Calculated properties

According to MS2, Pb2CdSnSe4 [P2/m] (remark: doubtful: it includes the strain energy of another functional's geometry) has a heat of formation of -0.48 eV atom⁻¹.
According to PBEsol, RuCoCaSiGe [P4mm, tetragonal] ((2,2) superlattice) has a heat of formation of -0.58 eV atom⁻¹.
At the HSE06 level, A15 PtV₃ shows a cell volume per atom of 13.5 Å^3/atom. In the lab, PtV3 (Pm-3n) shows a volume of 13.95 Å³/atom (diffraction).
According to HSE06, CsSbTe₂ [R3m, rhombohedral] has an effective mass of electrons of 0.16 mₑ.
According to r2SCAN, CoNbGe [Pnma, orthorhombic] has a heat of formation of -0.44 eV atom⁻¹.
According to LDA, Bi₂Ru₃Ti₂ [R3m, rhombohedral] has a computed electronic band gap of 0.25 eV.
According to PET-MAD-S 1.6 (machine-learned potential), hcp Ag [P6₃/mmc, hexagonal] has a cell volume per atom of 17.5 Å^3/atom. In experiments on it, the volume is 17.81 Å³/atom (diffraction).
At the PET-MAD-S 1.6 (machine-learned potential) level, NaSrSb [F-43m] shows a G_Hill of 14.59 GPa, a modulus of elasticity (Hill average) of 36.91 GPa, an elastic stiffness c11 of 49.08 GPa, an elastic stiffness c12 of 14.75 GPa, an elastic stiffness c44 of 13.08 GPa and a highest zone-center phonon frequency of the computed cell of 144.8 cm⁻¹.
According to HSE12, MnCrP₂ [Pmn2₁, orthorhombic] has a DOS within ~0.4 eV of EF of 0.104 states/eV per atom, a spin polarisation in the vicinity of the Fermi level of -76.58 % and a max. atomic spin moment ms of 3.017 μ_B.
According to LDA, MgCu2-type Al₂La has a DOS within ~0.4 eV of EF of 0.590 states/eV per atom.
According to HSE06, Cd₆YLa [P4/nmm, tetragonal] ((2,2) superlattice) has a cell volume per atom of 24.2 Å^3/atom.
At the r2SCAN level, Ca2MoWO8 [I-4] (1 + 1 superlattice) shows a cell volume per atom of 13.1 Å^3/atom.
At the PBEsol level, MgZnO2 [P3m1] (3 + 3 superlattice) shows a G_Hill of 43.33 GPa, a modulus of elasticity (Hill average) of 117.1 GPa, an isotropic Poisson ratio (VRH) of 0.351, an isotropic aggregate VP of 6.649 km s⁻¹, an aggregate shear-wave velocity VS of 3.186 km s⁻¹ and a θD from the mean sound velocity of 468.0 K.
According to PBEsol+DMFT, Nb₆GeSb [Pm3̄, cubic] ((1,1) superlattice) has a maximum long-time d-shell magnetic moment in the paramagnetic phase of 0.106 μ_B, a largest instantaneous d-shell magnetic moment of 1.734 μ_B and a mass enhancement m*/m of 1.116.
At the PBEsol level, FrKAgAuTe2 [P3m1] (1 + 1 superlattice) shows a cell volume per atom of 33.7 Å^3/atom.
According to PBEsol+DMFT, FeMo₄ [I4/m, tetragonal] has a maximum long-time d-shell magnetic moment in the paramagnetic phase of 1.639 μ_B and a largest instantaneous d-shell magnetic moment of 2.268 μ_B.
At the rev-vdW-DF2 level, a 2D form of Po₃Bi₂ (bilayer, one layer rotated by 180°, Po over deeper-lying Po) shows a computed electronic band gap of 0.15 eV.
At the PBEsol level, L21 SnCo₂Mn shows a heat of formation of -0.11 eV atom⁻¹. In the lab, it shows a formation enthalpy of -62.41 kJ/mol (powder, 298 K, high-temperature direct synthesis calorimetry).
At the PET-MAD-S 1.6+D3(BJ) (machine-learned potential) level, ZrCl₂Br₂ [P2/c, monoclinic] shows a cell volume per atom of 30.1 Å^3/atom.
At the optB86b-vdW level, a 2D form of InSb₂Se shows a DOS within ~0.2 eV of EF of 0.600 states/eV per atom.
At the HSE06 level, GaTiZrC [Pm, monoclinic] ((1,1) superlattice) shows a computed electronic band gap of 0.00 eV.
At the r2SCAN+rVV10 level, PtMnS₄ [C2/m, monoclinic] shows a magnetization M of 0.50 μ_B/atom.
At the PBEsol+DMFT level, ZnTi₂N MAX phase shows a maximum long-time d-shell magnetic moment in the paramagnetic phase of 0.109 μ_B, a largest instantaneous d-shell magnetic moment of 1.576 μ_B and a mass enhancement m*/m of 1.187.
According to r2SCAN, NiMnN [P2/m, monoclinic] ((1,1) superlattice) has a computed electronic band gap of 0.00 eV.